We ran DFT (r2SCAN) on Ag2TiTe3O12 (No. 12) and found that its K/G is 1.61, its longitudinal speed of sound is 6.74 km s⁻¹, its shear wave velocity is 3.93 km s⁻¹, its average sound speed v_avg is 4.36 km s⁻¹, its Debye temperature (ΘD) is 533 K and its minimum phonon thermal conductivity is 1.4 W/mK.
We ran DFT (r2SCAN) on the lanthanum palladium germanide La6PdGe2 (No. 189) (remark: metallic, and in good metals electrons carry most of the heat) and found that its K/G is 2.88, its longitudinal speed of sound is 3.24 km s⁻¹, its shear wave velocity is 1.58 km s⁻¹, its average sound speed v_avg is 1.77 km s⁻¹, its Debye temperature (ΘD) is 171 K and its minimum phonon thermal conductivity is 0.37 W/mK.
We ran r2SCAN+rVV10 on Y8GaP3Te4 (No. 166) (remark: metallic, and in good metals electrons carry most of the heat) and found that its K/G is 1.54, its longitudinal speed of sound is 4.99 km s⁻¹, its shear wave velocity is 2.94 km s⁻¹, its average sound speed v_avg is 3.26 km s⁻¹, its Debye temperature (ΘD) is 327 K and its minimum phonon thermal conductivity is 0.69 W/mK.
When K2Ga2Sb2O7 (No. 164) is calculated with DFT (r2SCAN), the K/G is 2.22, the longitudinal speed of sound is 4.39 km s⁻¹, the shear wave velocity is 2.33 km s⁻¹, the average sound speed v_avg is 2.61 km s⁻¹, the Debye temperature (ΘD) is 295 K and the minimum phonon thermal conductivity is 0.73 W/mK.
When CsCl-type LaAg (Pm-3m) is calculated with DFT (r2SCAN) (remark: metallic, and in good metals electrons carry most of the heat), the K/G is 3.08, the longitudinal speed of sound is 3.28 km s⁻¹, the shear wave velocity is 1.56 km s⁻¹, the average sound speed v_avg is 1.76 km s⁻¹, the Debye temperature (ΘD) is 173 K and the minimum phonon thermal conductivity is 0.39 W/mK. As measured, it has a Debye temperature of 125 K (cubic, calorimetric).
We ran DFT (r2SCAN) on the zirconium copper phosphide ZrCu2P2 (No. 63) (remark: metallic, and in good metals electrons carry most of the heat) and found that its K/G is 2.00, its longitudinal speed of sound is 6.17 km s⁻¹, its shear wave velocity is 3.38 km s⁻¹, its average sound speed v_avg is 3.76 km s⁻¹, its Debye temperature (ΘD) is 462 K and its minimum phonon thermal conductivity is 1.2 W/mK.
When Y2MgPt3Ga4 (P-4m2) is calculated with DFT (r2SCAN) (remark: metallic, and in good metals electrons carry most of the heat), the K/G is 4.01, the longitudinal speed of sound is 4.07 km s⁻¹, the shear wave velocity is 1.76 km s⁻¹, the average sound speed v_avg is 1.99 km s⁻¹, the Debye temperature (ΘD) is 223 K and the minimum phonon thermal conductivity is 0.60 W/mK.
We ran DFT (r2SCAN) on Fe2Ge3 (Pcca) and found that its K/G is 1.47, its longitudinal speed of sound is 5.14 km s⁻¹, its shear wave velocity is 3.07 km s⁻¹, its average sound speed v_avg is 3.40 km s⁻¹, its Debye temperature (ΘD) is 420 K and its minimum phonon thermal conductivity is 1.1 W/mK.
When CsMn(SCN)3 (P21/c) is calculated with DFT (r2SCAN), the K/G is 2.23, the longitudinal speed of sound is 2.99 km s⁻¹, the shear wave velocity is 1.59 km s⁻¹, the average sound speed v_avg is 1.77 km s⁻¹, the Debye temperature (ΘD) is 187 K and the minimum phonon thermal conductivity is 0.43 W/mK.
When YbCd2Sb2 (P-3m1) is calculated with r2SCAN+rVV10, the K/G is 2.34, the longitudinal speed of sound is 3.18 km s⁻¹, the shear wave velocity is 1.66 km s⁻¹, the average sound speed v_avg is 1.85 km s⁻¹, the Debye temperature (ΘD) is 182 K and the minimum phonon thermal conductivity is 0.39 W/mK.
When MnP-type ruthenium monophosphide is calculated with DFT (r2SCAN) (remark: metallic, and in good metals electrons carry most of the heat), the K/G is 2.05, the longitudinal speed of sound is 6.48 km s⁻¹, the shear wave velocity is 3.52 km s⁻¹, the average sound speed v_avg is 3.93 km s⁻¹, the Debye temperature (ΘD) is 492 K and the minimum phonon thermal conductivity is 1.3 W/mK.
We ran r2SCAN+rVV10 on indium(II) telluride (InTe) (No. 187) and found that its K/G is 1.72, its longitudinal speed of sound is 2.69 km s⁻¹, its shear wave velocity is 1.54 km s⁻¹, its average sound speed v_avg is 1.71 km s⁻¹, its Debye temperature (ΘD) is 155 K and its minimum phonon thermal conductivity is 0.30 W/mK. In the lab, InTe (I4/mcm) shows a Debye temperature of 169 K (single crystal, calorimetric, T^3 term of the specific heat).